Calculated properties

Formula & Symmetry & System & Method & Remark & Result & experimental value \\
\hline
AlBr₄ & P1̄, #2 & - & r2SCAN+D3(BJ) & - & lattice constant a 6.749 Å; lattice constant b 7.106 Å; lattice constant c 7.405 Å & - \\
Ir₃Rh & Pm3̄m, #221 & (1 1 1) facet, 8.8 Å thick & MS1 & doubtful & density of states within about 0.2 eV of the Fermi level 1.075 states/eV per atom & - \\
B6P2AsSb3 & P3m1 & neutral Sb vacancy (site 1 of 3), 48-atom cell & r2SCAN & - & calculated widest gap near the Fermi level 0.237 eV; calculated gap between filled and empty levels 0.237 eV & - \\
Ti₂Mo₃S₁₀ & Cm, #8 & isolated sheet, 2 monolayers & r2SCAN & - & calculated band gap 0.00 eV & - \\
Sc3Te4 & C2/m & - & PET-MAD-S 1.6 (machine-learned potential) & - & shear modulus (Hill average) 27.45 GPa; Young's modulus (Hill average) 69.19 GPa; Poisson's ratio (Hill average) 0.260; longitudinal speed of sound in a polycrystal 4.011 km/s; transverse speed of sound in a polycrystal 2.283 km/s; elastic Debye temperature 245.7 K & - \\
VCr₅ & Cmmm, #65 & (0 1 0) facet, 12.0 Å thick & PBEsol & - & surface energy 3.56 J/m2 & - \\
CuNiO₂ & C2/m, #12 & (1 0 0) facet, 12.1 Å thick & TASK & - & net magnetic moment 0.69 μB/atom & - \\
CaGe₂P₂ & R3̄m, #166 & - & v2-sregTM & - & density of states within about 0.4 eV of the Fermi level 0.111 states/eV per atom & - \\
Sc₃ZnAl₃Ge₂ & P6̄2m, #189 & - & r2SCAN & - & formation energy -0.63 eV/atom & - \\
ScPd₂Cu & I4/mmm, #139 & (1 0 0) facet, 6.0 Å thick & HSE06 & doubtful: it includes the strain energy of another functional's geometry & surface energy 1.58 J/m2 & - \\
BaGa₄Al₃ & P4/mmm, #123 & aluminum-site mercury (8-fold site), substituted fraction x = 1/12 & TM & - & density of states within about 0.4 eV of the Fermi level 0.300 states/eV per atom & - \\
U₂Co₂Al & P4/mbm, #127 & - & r2SCAN & - & calculated band gap 0.00 eV & - \\
Hf₄FePt & P4/mcc, #124 & (1 0 1) facet, 8.3 Å thick & HSE06 & - & calculated band gap 0.00 eV & - \\
TiMo₂ & I4/mmm, #139 & (1 1 0) facet, 11.0 Å thick & EAM (force field) & - & surface energy 1.87 J/m2 & - \\
GeSi₃C & R3̄m, #166 & (112̄0) facet, 5.4 Å thick & LDA & - & density of states within about 0.2 eV of the Fermi level 0.298 states/eV per atom & - \\
silver tetrabromomercurate & I4̄2m, #121 & neutral bromine-on-mercury antisite, 35-atom cell, chemical potentials of the pure elements & PET-OMat-S (machine-learned potential) & - & formation energy 1.48 eV & - \\
ordered Cd₀.₅Hg₀.₂₅Zn₀.₂₅S & P1, #1 & neutral fluorine interstitial, 32-atom cell, chemical potentials of the pure elements & AM05 & doubtful: it includes the strain energy of another functional's geometry & formation energy -1.45 eV & - \\
TiRhCuSn & F4̄3m, #216 & neutral vacancy on the copper sublattice, 32-atom simulation cell & vdW-DF2 & - & calculated gap between filled and empty levels 0.000 eV & - \\
Sr₂Ca₂MgAg & P1̄, #2 & - & MS-B86bl & - & density of states within about 0.4 eV of the Fermi level 0.929 states/eV per atom & - \\
InCrS₃ & - & neutral chromium-on-indium antisite in a sheet, 20-atom simulation cell & HISS & doubtful & ionization energy 7.32 eV & - \\
Ni & Fm-3m & - & MS0 & - & net magnetic moment 0.80 μB/atom & saturation moment per atom = 0.604 μB (fcc) \\
Rh₂NiPtGe₂ & P4̄m2, #115 & - & PBEsol & - & bulk modulus 198 GPa & - \\
In₃P₂As & Pmn2₁, #31 & (1 0 0) facet, 10.5 Å thick & r2SCAN+D4+SOC & - & calculated band gap 1.29 eV & - \\
antifluorite lithium oxide & - & - & evGW@r2SCAN & - & calculated widest gap near the Fermi level 8.439 eV; calculated gap between filled and empty levels 8.439 eV & band gap = 8.0 eV \\